C6H16Cl2N4O10 (P21/c): calculated and measured properties

Volume: measured: 9.38 Å³/atom (293 K, diffraction) | calculated: r2SCAN+rVV10 8.78 Å³/atom